GGA-PBEsol run on indium antimonide-IV (No. 63), +2.4% uniaxial strain along [100] finished: volume = 27.6 Å³/atom [experimental value: unstrained InSb (F-43m): volume = 33.85 Å³/atom (diffraction)]